fct PtFe, -4.5% biaxial strain parallel to (110), zero out-of-plane strain | PBEsol (remark: not the ground state) | computed band gap: 0.00 eV
post-perovskite Ga2O3 | MACE-MPA-0 (machine-learned potential) | formation energy: -1.75 eV per atom; vs expt.: Ga2O3 (C2/m): formation enthalpy = -1080 kJ/mol (298 K)
Ga4PAsSb2 [P1, No. 1], Cm ordering, 46% unlike pairs | r2SCAN | density of states within about 0.4 eV of the Fermi level: 0.035 states/eV per atom
YScInN3 [Imm2] | PBEsol (remark: doubtful) | hole mass (harmonic mean over directions): 0.612 m_e
EuZn2Ge2 [P4/nmm, No. 129], +3% equibiaxial strain in (110) | PBEsol | magnetic moment: 1.38 μB per atom; vs expt.: unstrained EuZn2Ge2 (I4/mmm): saturation moment per atom = 1.32 μB (powder, in a saturating field, 2 K, magnetization at 5.5 T)
zinc-blende ZnS [F-43m] | B3PW91 | computed band gap: 3.32 eV; vs expt.: band gap = 3.54 eV (β, 300 K)
MnFe5 [P2/m, No. 10], +1% equibiaxial strain in (010) | PET-OMat-S (machine-learned potential) | volume: 11.4 Å³ per atom
NaCoO2 [P-3m1, No. 164] | vdW-DF-cx (remark: doubtful: it includes the strain energy of another functional's geometry) | energy relative to the R-3m structure: 55.85 meV/atom
ordered TiS0.25Se1.75 [P3m1, No. 156] | r2SCAN+D3(BJ) | formation energy: -1.20 eV per atom
BAl2PAs2 [Imm2, No. 44] | PET-OMAD-S (machine-learned potential) (remark: without LO-TO splitting) | highest zone-center phonon: 611 cm⁻¹
Ni2CuSn [Amm2, No. 38] | PET-OMat-S (machine-learned potential) | bulk modulus: 148 GPa
Cr3S4, 2D form | PBEsol | formation energy: -0.56 eV per atom
Sn2Si4C5Ge [Pm, No. 6], uniaxial strain ε = -2.4% along [100] | vdW-DF-cx | density of states within about 0.4 eV of the Fermi level: 0.095 states/eV per atom
RbLaRu2O6 [P4/mmm, No. 123] | PBE | density of states within about 0.2 eV of the Fermi level: 0.697 states/eV per atom | spin polarisation near the Fermi level: 11.63 % | largest spin moment on one atom: 0.236 μB
AlB7N8 [Fmm2, No. 42] | PBE+D3(BJ) | electron effective mass: 0.93 electron masses
cubic LaFeO3, at p = 2 GPa | PBEsol | density of states within about 0.2 eV of the Fermi level: 0.480 states/eV per atom | spin polarisation near the Fermi level: -64.50 % | largest spin moment on one atom: 2.367 μB; vs expt.: LaFeO3 (orthorhombic perovskite, Pnma) at ambient pressure: ordered moment = 4.6 μB (for Fe)